Simulation summary

formula & space group & case & theory & remark & result & experiment \\
\hline
rutile VO$_2$ & P4$_2$/mnm & - & DFT-PBE & doubtful & largest local magnetic moment (spin contribution) 1.051 μ_B & - \\
rhombohedral TaVO$_4$ & R-3m & same cell size and shape as LuTaO$_4$ & DFT-PBE & - & mean NN distance 2.146 angstrom; mean bond length between the V site and its 8 nearest neighbours 2.287 angstrom & - \\
MoTe$_2$ & - & 2D slab, uniaxial ΔL/L$_0$ = -1.6% along the in-plane direction orthogonal to a shortest lattice vector & DFT (LDA) & - & m$_h$* (harmonic average over directions) 0.677 mₑ; strain energy 2.605 meV/atom; σ$_{2D}$ (uniaxial, tensile positive) -1.486 N/m & - \\
tetragonal NbAs & I4$_1$md & same cell size and shape as NbP & DFT-r2SCAN & - & bulk elastic modulus 258 GPa & NbAs (tetragonal, I41md): bulk modulus 179.6 GPa (powder, 300 K, high-pressure XRD) \\
rhombohedral Hg$_2$SSe & R3m & - & optB86b-vdW+U & - & V/N 28.1 Å3/atom & - \\
sodium scandium chloride (Na₃ScCl₆) & P2₁/c, No. 14 & - & r²SCAN+D3(BJ) & - & average high-frequency dielectric constant 2.725 & - \\
rhombohedral In$_4$S$_3$Se$_3$ & R32 & (10-10)-plane biaxial strain: -1.2% & DFT-PBE & - & lowest ω$_{opt}$(Γ) (< 0 if imaginary) 47.64 cm^-1 & - \\
cubic perovskite SnPbO$_3$ & Pm-3m & - & RPBE & - & lowest ω$_{opt}$(Γ) (< 0 if imaginary) -128.7 cm^-1 & - \\
CsCl-type AlRh & - & under 6 GPa & WC & - & D(E) averaged from about 0.2 eV below to about 0.2 eV above E$_F$ 0.254 states/eV per atom; average Fermi velocity 5.908 10⁵ m/s & - \\
SrIrCd4 & Pmma & -1.5% biaxial strain in the (001) plane & optB88-vdW & - & D(E) averaged from about 0.4 eV below to about 0.4 eV above E$_F$ 0.435 states/eV per atom & - \\
half-Heusler TiCoSb & F-43m & - & optB88-vdW & - & V/N 17.0 Å3/atom & - \\
hexagonal In$_2$PCl & P-6m2 & - & rev-vdW-DF2 & - & V/N 34.5 Å3/atom & - \\
tetragonal In$_2$PAs & P-4m2 & (001)-plane biaxial strain: +1% & DFT (LDA) & - & lattice parameter a 4.232 angstrom; cell parameter along the c axis 11.69 angstrom; ρ 5.323 g/cc; mean NN distance 2.565 angstrom; shortest center-to-vertex distance in the As coordination polyhedron 2.600 angstrom; maximum distance from As to its first-shell neighbors 2.601 angstrom & - \\
trigonal Ge$_2$In$_2$O$_5$ & P-3m1 & - & rVV10 & doubtful & m$_h$* (harmonic average over directions) 1.232 mₑ & - \\
orthorhombic GeSn$_3$O$_8$ & Pmmm & - & MACE-MPA-0 (machine-learned potential) & doubtful: it relaxed to a cell whose proportions differ from the given one's by over 8% & V/N 10.6 Å3/atom & - \\
Fe5Si3 & P63/mcm & - & DFT-PBE & - & magnetization M 0.92 Bohr magnetons per atom & saturation moment per atom 0.606 μB (D8_8 (Mn5Si3 type), 0 K) \\
NiAs-type NbS & P6$_3$/mmc & +3% biaxial strain parallel to (0001), zero out-of-plane strain & DFT-PBEsol & - & calculated bandgap energy 0.00 eV & - \\
TiSiO4 & Cmmm & - & rigid-ion Morse (force field) & - & lowest ω$_{opt}$(Γ) (< 0 if imaginary) 37.96 cm^-1 & - \\
cubic AlCs$_3$F$_6$ & - & - & DFT-r2SCAN & - & conduction-band effective mass 0.44 mₑ & - \\
hexagonal GaInTe$_2$ & P-6m2 & - & PET-OMat-S+D3(BJ) (machine-learned potential) & - & formation energy -0.29 eV per atom & - \\
La2CrO6 & I-42m & - & DFT-PBE & - & formation energy -2.82 eV per atom & - \\
trigonal MoSSe & P-3m1 & (0001)-plane biaxial strain: -4.5% & PBE+D3(BJ) & - & lattice parameter a 3.067 angstrom; cell parameter along the c axis 12.64 angstrom; ρ 6.677 g/cc; mean NN distance 2.417 angstrom; shortest center-to-vertex distance in the Mo coordination polyhedron 2.375 angstrom; maximum distance from Mo to its first-shell neighbors 2.502 angstrom & - \\
trigonal Ga$_4$Se$_3$S & P3m1 & - & PBE0@PBE & - & calculated lowest direct bandgap 2.428 eV & - \\
LaIrSi3 & I4mm & -2.25% biaxial strain in the (110) plane & DFT-PBEsol & - & V/N 17.3 Å3/atom & unstrained LaIrSi3 (I4mm): volume 18.04 Å³/atom (diffraction) \\
trigonal Bi$_8$Se$_3$Te & P3m1 & - & DFT (LDA) & - & D(E) averaged from about 0.4 eV below to about 0.4 eV above E$_F$ 0.493 states/eV per atom & - \\
trigonal Al$_2$Y$_3$InN$_6$ & P3m1 & - & PET-OMAD-S (machine-learned potential) & - & C$_{44}$ 16.09 GPa & - \\
tetragonal Al$_5$N$_2$P$_2$As & I-4m2 & - & DFT-PBEsol & - & D(E) averaged from about 0.2 eV below to about 0.2 eV above E$_F$ 0.062 states/eV per atom & - \\
tetragonal TaRuBa$_2$O$_6$ & P4/mmm & - & SevenNet-l3i5 (machine-learned potential) & - & bulk elastic modulus 161 GPa & - \\
monoclinic Hf$_3$ZrO$_8$ & C2/m & under 6 GPa & DFT-PBE & - & conduction-band effective mass 0.80 mₑ & - \\
trigonal SiSn & P3m1 & - & PET-MAD-S 1.6 (machine-learned potential) & - & bulk elastic modulus 57 GPa & - \\
orthorhombic NbZrSi$_2$ & Pmmm & - & DFT (LDA) & - & V/N 16.1 Å3/atom & - \\
tetragonal ZrSrO$_2$Br$_2$ & P4mm & - & DFT (LDA) & - & conduction-band effective mass 0.88 mₑ & - \\